{"formula": "YTiF6", "sg": "Fm-3m", "xc": "SevenNet-l3i5 (machine-learned potential)", "lowest zone-center optical phonon frequency (negative if imaginary) [cm⁻¹]": 23.61}
{"formula": "PdMoTiHf", "sg": "No. 99", "xc": "SCAN", "average DOS within approximately ±0.2 eV of the Fermi level [states/eV per atom]": 0.612, "average electron speed at the Fermi level [10⁵ m/s]": 3.932}
{"formula": "SnSi2", "sg": "No. 53", "case": "+3% uniaxial strain along [010]", "xc": "HSE06 hybrid DFT", "average DOS within approximately ±0.4 eV of the Fermi level [states/eV per atom]": 0.092}
{"formula": "TaNbCo4Al2", "sg": "P4/mmm", "xc": "TPSS", "V/N [Å^3/atom]": 13}
{"formula": "AlMn", "sg": "No. 221", "case": "+0.75% uniaxial strain along [111]", "xc": "HSE06 hybrid DFT", "magnetic moment per atom [μB/atom]": 1.7}
{"formula": "NbGe2", "sg": "No. 139", "case": "-0.75% biaxial strain in the (001) plane", "xc": "HSE06 hybrid DFT", "computed band gap [eV]": 0.0, "expt.": "unstrained NbGe2 (phase not stated): band gap = 0 eV (metallic, no gap)"}
{"formula": "beta-cristobalite SiO2", "sg": "I-42d", "case": "+2.25% shear strain between [100] and [001]", "xc": "HSE06 hybrid DFT", "m_e* [m_0]": 0.56, "expt.": "SiO2 (amorphous): electron mass = 0.5 m_e (film, tunnelling effective mass, thermally grown thin oxide, Fowler-Nordheim tunnelling)"}
{"formula": "Cd5S4Se", "sg": "I4/m", "case": "-1% uniaxial strain along [001]", "xc": "r2SCAN meta-GGA", "strong-absorption edge at α = 10 × 10⁴ cm⁻¹ [eV]": 2.781, "optical reflectivity at a wavelength of 589 nm [%]": 27.83, "refractive index at 589 nm": 3.233, "Im(ñ) at 589 nm": 0.020, "refractive index at 193 nm": 1.567, "Im(ñ) at 193 nm": 1.865}
{"formula": "Al2ZnTa", "sg": "No. 139", "xc": "HSE12s", "second-order elastic constant C13 [GPa]": 62.02, "second-order elastic constant C33 [GPa]": 294.0, "second-order elastic constant C44 [GPa]": 109.4, "isotropic Poisson ratio (VRH)": 0.214, "polycrystalline longitudinal elastic wave velocity v_l [km/s]": 5.844, "transverse acoustic velocity v_T in polycrystalline form [km/s]": 3.526}
{"formula": "hexagonal close-packed Ni", "case": "+2.25% shear strain between [0001] and [1-100]", "xc": "PBEsol+DMFT", "computed band gap [eV]": 0.0, "expt.": "unstrained Ni (Fm-3m): band gap = 0 eV (a metal, no gap)"}
{"formula": "Pb3Sb2O8", "sg": "No. 12", "xc": "HSEsol", "computed band gap [eV]": 2.9}
{"formula": "PtAu5", "sg": "No. 189", "xc": "DFT (PBEsol)", "average DOS within approximately ±0.2 eV of the Fermi level [states/eV per atom]": 0.333}
{"formula": "halite (NaCl)", "case": "+1.5% biaxial strain in the (110) plane", "xc": "DFT-LDA", "m_e* [m_0]": 0.37}
{"formula": "InGeSb", "sg": "No. 160", "xc": "PET-OMat-S (machine-learned potential)", "remark": "without LO-TO splitting", "highest-frequency Γ mode without LO–TO splitting [cm⁻¹]": 169}
{"formula": "FeMn3Ti4", "sg": "No. 139", "case": "I4/mmm order with 42% unlike pairs", "xc": "mBEEF", "remark": "doubtful: it includes the strain energy of another functional's geometry", "energy relative to the ordered P4/mmm structure [meV atom⁻¹]": -2.144}
{"formula": "Ca2Sr2NaB3N6", "sg": "No. 69", "xc": "DFT (PBEsol)", "B_0 [GPa]": 84}
{"formula": "Ga2Ir2Ge", "sg": "No. 164", "xc": "SG4", "remark": "doubtful: it relaxed to a cell whose proportions differ from the given one's by over 8%", "V/N [Å^3/atom]": 16}
{"formula": "CrBr2", "sg": "Cmc21", "xc": "r2SCAN+D3(BJ)", "remark": "not the ground state", "computed band gap [eV]": 0.8}
{"formula": "Tl2MnSiTe4", "sg": "I-42m", "xc": "HSE06 hybrid DFT", "V/N [Å^3/atom]": 32}
{"formula": "IrTiO3", "sg": "No. 161", "xc": "DFT (PBEsol)", "magnetic moment per atom [μB/atom]": 0.2}
{"formula": "Ga5IrLa", "sg": "No. 123", "xc": "r2SCAN meta-GGA", "ΔE_f [eV per atom]": -0.6}
{"formula": "Si5Se6", "sg": "No. 12", "xc": "MACE-MPA-0 (machine-learned potential)", "B_0 [GPa]": 30}
{"formula": "C6F8O4", "sg": "No. 2", "case": "+1.5% uniaxial strain along [100]", "xc": "B3PW91", "computed direct band gap [eV]": 4.920}
{"formula": "Mg2AlSbN4", "sg": "Pmn21", "xc": "HSE06 hybrid DFT", "computed direct band gap [eV]": 3.153, "harmonic mean of the directional hole effective masses [m_0]": 1.322}
{"formula": "Cu2NaKRb2P2", "sg": "No. 6", "xc": "HSE06 hybrid DFT", "computed band gap [eV]": 1.6}
{"formula": "Mo4AlRuN2", "sg": "P-6m2", "case": "-0.5% uniaxial strain along [11-20]", "xc": "r2SCAN meta-GGA", "unit cell dimension c [Å]": 14.61, "mass density [g cm⁻³]": 8.896, "⟨d_NN⟩ [Å]": 2.304, "shortest N–neighbor distance in the first coordination shell [Å]": 2.139, "distance from nitrogen to the furthest atom in its first coordination sphere [Å]": 2.190, "strain averaged over the two transverse directions [%]": 0.198}
{"formula": "Ag5Ca4Sr", "sg": "No. 123", "xc": "HSE06 hybrid DFT", "computed band gap [eV]": 0.0}
{"formula": "Rh2SrBaO6", "sg": "No. 156", "case": "+2.4% biaxial strain in the (0001) plane", "xc": "r2SCAN-L", "average DOS within approximately ±0.2 eV of the Fermi level [states/eV per atom]": 0.625, "energy difference ΔE with respect to the unstrained lattice [meV atom⁻¹]": 6.445, "half-trace of the in-plane stress tensor (compression negative) [GPa]": 3.335}
{"formula": "In2Zn2MgSr", "sg": "No. 164", "xc": "DFT (PBEsol)", "lowest zone-center optical phonon frequency (negative if imaginary) [cm⁻¹]": 44.28}
{"formula": "AuAg3Sb4Te4", "sg": "No. 2", "case": "P-1 order with 50% unlike pairs", "xc": "DFT (PBEsol)", "V/N [Å^3/atom]": 26}
{"formula": "Rh2I5Br", "sg": "No. 8", "xc": "rev-vdW-DF2", "m_e* [m_0]": 0.91}
{"formula": "AuRuZr4", "sg": "No. 123", "xc": "rMS-RPBEl", "ΔE_f [eV per atom]": -0.5}